Computed values

According to MACE-MPA-0 (machine-learned potential), Al₃InO₆ (space group R3, #146) ((101̄0) biaxial strain, ε = +1.5%) has a strain energy of 5.038 meV atom⁻¹ and a mean in-plane stress (negative in compression) of 5.390 GPa.
According to r²SCAN, GeSiO₄ (space group P321, #150) (pressure: 3 GPa) has a lattice parameter a of 4.943 Å, a lattice parameter c of 8.860 Å, a density of 2.917 g/cm³, a nearest-neighbor distance averaged over all atoms of 1.653 Å, a minimum first-shell distance around Ge of 1.707 Å and a d_max from Ge to its first coordination shell of 1.737 Å.
According to PBE, Cu₃Au₇ (space group C2, #5) ((100) biaxial strain, ε = -1.5%) has a mean atomic volume of 17 Å³/atom.
According to r²SCAN+D3(BJ), Pb₃ZnO₄ (space group P4mm, #99) (cell parameters taken from ZnSn₃O₄) has a CBM effective mass of 0.46 m₀.
According to PBEsol, SnGe₂ (space group C2/m, #12) ((001) biaxial strain, ε_∥ = +3%, ε_⊥ = 0) has a nearest-neighbor distance averaged over all atoms of 2.570 Å, a minimum first-shell distance around Sn of 2.677 Å and a d_max from Sn to its first coordination shell of 2.883 Å.
At the LDA level, Sn3Si7 (space group R3m) shows a Voigt–Reuss–Hill shear modulus of 50.31 GPa, a Hill-averaged Young's modulus of 123.5 GPa, a C11 of 147.9 GPa, a C12 of 42.26 GPa, a C13 of 34.70 GPa and a C33 of 161.9 GPa.
According to rigid-ion Morse (force field), ZnMgGe₄O₁₀ (space group Amm2, #38) has a compression modulus of 187 GPa.
At the PBE level, Pd₂AuAgLi₂O₄ (space group Pmm2, #25) ((100) biaxial strain, ε = -1%) (remark: doubtful: the gap is so narrow that the bands may be inverted) shows a CBM effective mass of 0.86 m₀.
At the PBE level, SnHfSr₂Te₆ (space group P3̄m1, #164) (pressure: 3 GPa) shows a mean atomic volume of 31 Å³/atom.
At the PBEsol level, CuGaInO₄ (space group R3m, #160) shows a magnetization M of 0.1 Bohr magnetons per atom.
At the HSE06 level, ThTe₂ (space group Pnma, #62) shows a calculated min. direct gap of 0.612 eV.
Measurements on AgAl (R-3m) find a volume of 17.18 Å³/atom (diffraction). According to PBEsol, AgAl (space group P4/mmm, #123) has a mean atomic volume of 16 Å³/atom.
At the r²SCAN level, AlGa (space group P4/mmm) shows a density of states within about 0.2 eV of the Fermi energy of 0.347 states/eV per atom and a ⟨v_F⟩ of 15.87 10⁵ m/s.
At the HSE06@PBE level, Mo2S3Se (space group Pmn21) (+1.5% biaxial strain in the (010) plane) shows a calculated min. direct gap of 1.598 eV.
At the PBE+D3(BJ) level, Sb₄Se₃SI₄ (space group Pm, #6) shows a mean atomic volume of 30 Å³/atom.
At the SevenNet-l3i5 (machine-learned potential) level, SnCuMgGeO₆ (space group R3, #146) shows a mean atomic volume of 11 Å³/atom.
Measurements on ZnSe0.5Te0.5 (alloy, F-43m) find a band gap of 2.12 eV. According to AM05, Zn2SeTe (space group P3m1) has a calculated band gap of 0.8 eV.
At the PBEsol level, Ti₂WHfO₈ (space group P4̄m2, #115) ((110) biaxial strain, ε = +1%) shows a calculated band gap of 0.0 eV.
At the PET-OMAD-S (machine-learned potential) level, Zn₂Li (space group P6/mmm, #191) shows a C44 of 14.41 GPa, a Poisson's ratio from the Hill-averaged bulk and shear moduli of 0.282, an aggregate compressional wave velocity V_P of 4.362 km s⁻¹, a polycrystalline transverse sound velocity of 2.404 km s⁻¹ and a Debye temperature from elastic wave velocities of 328.9 K.
In the lab, unstrained LaFeO3 (orthorhombic perovskite, Pnma) shows a saturation moment per atom of 0.0088 μB (single crystal, in a saturating field, weak ferromagnetic moment of canted antiferromagnet). According to PBEsol, LaFeO3 (space group Pm-3m) (on the lattice of LaAlO3) has a magnetization M of 0.5 Bohr magnetons per atom.
At the PBEsol level, WTiSi2 (space group Pmc21) (+2% uniaxial strain along [001]) shows a mean atomic volume of 14 Å³/atom.
At the PBEsol level, Ta₂LuScO₈ (space group P2, #3) (under uniaxial strain of +3% in the [001] direction) (remark: doubtful) shows a CBM effective mass of 2.44 m₀.
Experimentally, Cu3Au (Pm-3m) at ambient pressure has a volume of 13.08 Å³/atom (diffraction). According to MACE-MPA-0 (machine-learned potential), L12 Cu₃Au (pressure: 12 GPa) has a mean atomic volume of 13 Å³/atom.
Measurements on unstrained Si3N4 (amorphous) find a band gap of 5.0 eV (298 K). At the GFN1-xTB (tight binding) level, willemite-II Si3N4 (space group I-43d) (-1.5% biaxial strain in the (001) plane) shows a calculated band gap of 4.6 eV.
According to PBE, alpha-V2O5 (space group Pmmn) has a directional harmonic mean hole mass ⟨1/m_h*⟩⁻¹ of 3.324 m₀.
At the HSE03 level, HgCd₂SeTe₂ (space group I4̄m2, #119) shows a calculated min. direct gap of 0.633 eV.
According to PBE, ZrGe2SiO8 (space group C2) (+1.5% biaxial strain in the (001) plane) has a strain energy of 0.603 meV atom⁻¹ and a mean in-plane stress (negative in compression) of 0.351 GPa.
At the LDA (VWN) level, LaYLuScO6 (space group R3) shows a CBM effective mass of 0.57 m₀.
According to PET-MAD-S 1.6 (machine-learned potential), TaSiC₂ (space group P3m1, #156) has a compression modulus of 213 GPa.
At the PBE level, WInAl₅O₁₂ (space group P1, #1) ((001) biaxial strain, ε = +1%) shows a calculated min. direct gap of 3.062 eV.
At the LDA level, a sheet of WTe₂ shows a calculated band gap of 1.2 eV.
Experiment gives unstrained Cu3AsS4 (Pmn21) a smallest direct gap of 1.44 eV (optical and photocurrent spectra). At the PBEsol0 level, Cu3AsS4 (space group Pmn21) (+0.8% biaxial strain in the (001) plane) shows a calculated min. direct gap of 1.656 eV.